DFT results

Cd4As2Se in P-6m2 by MACE-MPA-0 (machine-learned potential) -> formation enthalpy -0.2 eV atom⁻¹
SnNiAg2 in Fm-3m, pressurized to 3 GPa by PET-OMat-S (machine-learned potential) -> cell volume per atom 17 Å³/atom
NaBiTi2O6 in R3 by GLLB-SC -> computed Eg^dir 4.674 eV; vs experimental value: Bi0.5Na0.5TiO3 (rhombohedral perovskite, R3c): band gap = 3.07 eV (powder, UV-vis absorption)
InAgPBr in P2/m, pressurized to 6 GPa by DFT (r2SCAN) -> cell volume per atom 21 Å³/atom
TaSiC2 in P3m1 by PET-OMat-S (machine-learned potential) -> formation enthalpy 0.0 eV atom⁻¹
tetragonal BiOBr in P4/nmm, -0.75% [100] uniaxial strain by optB88-vdW -> energy relative to the unstrained structure 0.261 meV per atom, stress along the uniaxial loading direction (positive for tension) -0.563 GPa
beta-GaN, under biaxial strain of -1.2% in the (110) plane by PET-OMat-S (machine-learned potential) (remark: without LO-TO splitting) -> highest Γ-point phonon frequency 532 1/cm; vs experimental value: unstrained GaN (F-43m): highest zone-centre phonon = 552 cm⁻¹
AlGaNP in P3m1 by DFT (PBEsol) (remark: without LO-TO splitting) -> highest Γ-point phonon frequency 664 1/cm
Ge2Ta2O7 in Fd-3m, using the Sn2Ta2O7 cell parameters by PBE0@PBE -> computed Eg^dir 4.459 eV
InCaLiF6 in P-31c by DFT (PBE) -> cell volume per atom 14 Å³/atom
AgLiH2O2 in Pma2, pressurized to 6 GPa by DFT (PBEsol) -> cell volume per atom 8 Å³/atom
α-quartz SiO2 by r2SCAN+D4 -> me* 0.49 m_e; vs experimental value: SiO2 (amorphous): electron mass = 0.5 m_e (film, tunnelling effective mass, thermally grown thin oxide, Fowler-Nordheim tunnelling)
WMo in Cmme, -1.5% biaxial strain in the (001) plane by SevenNet-0 (machine-learned potential) -> energy relative to the unstrained structure 5.264 meV per atom, direction-averaged in-plane stress σip (positive for tension) -3.921 GPa
Sn3TeSe3S2 in R3 by PET-OMAD-S (machine-learned potential) -> formation enthalpy -0.3 eV atom⁻¹
TiSi in P63/mmc by DFT (PBEsol) -> formation enthalpy -0.4 eV atom⁻¹; vs experimental value: TiSi (Pnma): formation enthalpy = -39.2 kcal/mol (298 K)
SnCa3I8 in P3m1 by DFT (r2SCAN) -> hole effective mass (harmonic mean over directions) 2.321 m_e
Ga2InP3 in I-4m2, -3.6% [100] uniaxial strain by DFT (PBEsol) -> hole effective mass (harmonic mean over directions) 0.190 m_e, energy relative to the unstrained structure 10.95 meV per atom, stress along the uniaxial loading direction (positive for tension) -4.547 GPa
ScPS2Te2 in C2 by PBE+D3(BJ) -> hole effective mass (harmonic mean over directions) 0.818 m_e
GaCaLi3Te4 in P-43m by PET-OMAD-S (machine-learned potential) -> arithmetic mean of the Voigt and Reuss shear moduli 15.96 GPa, Hill Young's modulus EH 41.29 GPa, elastic modulus C11 53.58 GPa, elastic modulus C12 23.20 GPa, elastic modulus C44 16.50 GPa
AlAg2Co in P3m1, spin-paired calculation by DFT (LDA) -> average DOS within approximately ±0.4 eV of the Fermi level 0.775 states/eV per atom
GeSi5N8 in Pm, +3.38% shear strain between [001] and [010] by DFT (PBE) -> me* 0.46 m_e
In2PSb in P3m1 by DFT (r2SCAN) -> formation enthalpy -0.2 eV atom⁻¹
VCuI2H in P2/m by DFT (LDA) -> net magnetic moment μ 0.0 μB/atom
NbTiHf2N4 in Cmmm by DFT (PBE) -> cell volume per atom 11 Å³/atom
NbCrTiN3 in Imm2, pressurized to 16 GPa by DFT (PBEsol) -> cell volume per atom 9 Å³/atom
Ag2HfBaSb4 in P4mm by DFT (LDA) -> average DOS within approximately ±0.2 eV of the Fermi level 0.377 states/eV per atom
Al3NPAs in P3m1 by DFT (LDA) -> compression modulus 96 GPa
MgCdHgSe3 in P3m1 by PET-MAD-S 1.6 (machine-learned potential) -> elastic modulus C44 13.91 GPa, Hill-averaged Poisson ratio 0.354, isotropic aggregate VP 3.484 km s⁻¹, polycrystalline shear wave velocity 1.656 km s⁻¹, Debye temperature from elastic wave velocities 181.9 K
Cu2TiPd in P4/mmm by revTPSS -> net magnetic moment μ 0.3 μB/atom
Al4NiRh2Ir in Pmm2 by DFT (PBEsol) -> average DOS within approximately ±0.2 eV of the Fermi level 0.410 states/eV per atom
Hf5CAs4 in R-3m by MACE-MPA-0 (machine-learned potential) -> cell volume per atom 18 Å³/atom
Co2FeMn in P2/m, +3% [100] uniaxial strain by DFT (PBE) -> Fermi velocity averaged over the Fermi surface 2.738 10⁵ m/s, degree of spin polarisation around EF -8.94 %, largest atomic spin magnetic moment 2.740 μB, energy relative to the unstrained structure 7.477 meV per atom, stress along the uniaxial loading direction (positive for tension) 6.544 GPa